DFT results

Compound, Symmetry, System, lab value, Theory, Remark, Magnetic moment [μB/atom]
tetragonal Fe2CoPd2, I4mm, -, -, r²SCAN, -, 1.8
hexagonal CoCu, P-6m2, -0.8% uniaxial strain along [11-20], -, PBEsol, -, 0.8
orthorhombic VMnAl2B2, Amm2, -1% biaxial strain in the (001) plane, -, PBEsol, -, 0.1
hexagonal Zr3V2Ge3, P63/mcm, -, -, PBE, -, 0.0
monoclinic V2WTiO8, Pm, -, -, LDA, -, 0.3
MnZrO3, R-3, +1.6% uniaxial strain along [1-100], -, PBEsol, -, 0.0
PtCoNi6, P4/mmm, -, -, PBEsol, -, 0.7
monoclinic MnCl2, C2/m, -3% biaxial strain in the (001) plane, -, PBEsol, -, 0.0
CsK2Mn2O4, Fddd, -, -, r²SCAN, -, 1.0
RuNiBr6, -, freestanding sheet, -, PBEsol, doubtful, 0.0
Bh CoPt, P-6m2, at 8 GPa, CoPt (P4/mmm) at ambient pressure: saturation moment per atom = 1.2 μB (magnetization), LDA, -, 1.1
trigonal LaGdO2Se, P3m1, on the lattice of LaGdO2S, -, PBE, -, 1.4
trigonal CoAu2In3, P3m1, -, -, r²SCAN, -, 0.3
MnNBr, P-6m2, -, -, HSE06, not the ground state, 1.3
trigonal Hf3NbFe8, P3m1, +0.8% uniaxial strain along [0001], -, PBE, -, 1.0
FeSi-type MnSi, -, -, "saturation moment per atom = 0.2 μB (cubic B20, single crystal, SQUID magnetometry)", revTPSS, -, 0.5